First-principles data

formula	space group	case	theory	result	measured
Ti6InGaN2	Fm-3m	-	r²SCAN	E_f -1.01 eV/atom	-
Sr2FeTaO6	P4/mbm	-	r2SCAN+U	net magnetic moment μ 0.00 μB per atom	-
PtBi2I	Pmma	-	r²SCAN	atomic volume 30.3 A^3/atom	-
Cs4CaCdSe4	I222	-	r2SCAN+rVV10	ρ 4.26 g/cc; energy relative to competing phases 34 meV/atom; atomization energy per atom 3.20 eV/atom	-
tetragonal CsAgCl2	-	-	HSE06	calculated band gap 3.78 eV	CsAgCl2 (Cmcm): optical gap 4.38 eV (powder, indirect, microcrystals grown with NaCl additive (Na/Ag = 0.5), Tauc plot)
ScPdSn	P-62c	-	r²SCAN	E_f -0.88 eV/atom	-
CeOsSi	P4/nmm	-	r²SCAN	net magnetic moment μ 0.00 μB per atom	-
Rh8IrAg3Zn12	P4/mmm	-	r²SCAN	shear modulus μ 73 GPa; Young's modulus (Y) 193 GPa	-
Pb2HfTiO6	P4mm	-	HSE06	net magnetic moment μ 0.00 μB per atom	-
LiMnCrF6	P-31c	-	r²SCAN	ρ 3.80 g/cc; energy relative to competing phases -22 meV/atom; atomization energy per atom 4.59 eV/atom	LiMnCrF6 (trigonal, P321): density 3.698 g/cm³ (X-ray density)
UO2(OH)	Cm	-	r2SCAN+rVV10	calculated band gap 0.86 eV	-
KY(SO4)2 (potassium yttrium sulfate)	C2/m	-	HSE06	calculated lowest direct bandgap 7.41 eV; ρ 2.66 g/cc; energy relative to competing phases -8 meV/atom	-
Cu2GaBS4	I-4	-	r²SCAN	atomic volume 16.2 A^3/atom	-
KIOF4	P1	-	r²SCAN	atomic volume 19.1 A^3/atom	-
YInSe3	R3m	-	r2SCAN+rVV10	E_f -1.41 eV/atom	-
NaLuF4 (sodium lutetium fluoride)	P4/mmm	-	HSE06	calculated lowest direct bandgap 9.09 eV	-
Mn2VN4	Fd-3m	-	r²SCAN	ρ 5.25 g/cc; energy relative to competing phases 96 meV/atom; atomization energy per atom 4.96 eV/atom; electronic density of states at the Fermi level N(EF) 0.24 per eV per atom	-
YPtAs	P63/mmc	-	r2SCANh	E_f -1.45 eV/atom	-
double perovskite La2CuRhO6	-	-	r²SCAN	maximum local moment m_max 0.79 Bohr magnetons; magnetization 0.19 T; magnitude of the spin polarisation of the Fermi-level density of states 100 %; energy gain of the FM state over the most stable alternative spin configuration 22 meV per magnetic atom	-
NdCoGe	P4/nmm	-	r²SCAN	ρ 7.58 g/cc; energy relative to competing phases 27 meV/atom; electronic density of states at the Fermi level N(EF) 0.37 per eV per atom	-
Sr2TiO4	P21/c	-	DD-r2SCANH with spin-orbit coupling	calculated band gap 7.31 eV	Sr2TiO4 (I4/mmm): band gap 3.25 eV (powder, photoelectrochemical photocurrent spectrum)
ZrSiSb	P4/nmm	-	PBE	net magnetic moment μ 0.00 μB per atom	-
KSiBO4	I-4	-	r²SCAN	atomic volume 12.3 A^3/atom	-
Cs3TlSn4	Ama2	-	PBE	net magnetic moment μ 0.00 μB per atom	-
Ca2CrSbO6	P21/c	-	r2SCAN+U+rVV10	maximum local moment m_max 2.43 Bohr magnetons; magnetization 0.31 T; energy gain of the FM state over the most stable alternative spin configuration 2 meV per magnetic atom	ordered moment 2.6 μB (for Cr, low-temperature neutron powder diffraction), saturation moment per atom 0.236 μB (powder, 5 K, magnetometry)
Rb2TlLuF6	P2_1	-	HSE06	calculated lowest direct bandgap 5.87 eV; ρ 5.35 g/cc; energy relative to competing phases 29 meV/atom	-
BaTi(BO3)2 (barium titanium borate)	P6_3/m	no spin	r2SCAN+rVV10	calculated lowest direct bandgap 2.86 eV	-
CoNi2Ge3	P63/mmc	-	r²SCAN	energy relative to competing phases 54 meV/atom	-
H3SiAsO6	P1	-	r2SCAN+rVV10	E_f -1.64 eV/atom	-
CeAl2Si2	P-3m1	-	r²SCAN	ρ 3.92 g/cc; energy relative to competing phases -1 meV/atom; atomization energy per atom 4.52 eV/atom	-
Fe2(OH)3Cl (ferrous hydroxychloride)	R-3	-	r²SCAN	maximum local moment m_max 3.44 Bohr magnetons; magnetization 0.00 T	-
GdFe3NiB4	Pmn2_1	-	r²SCAN	shear modulus μ 79 GPa; Young's modulus (Y) 206 GPa	-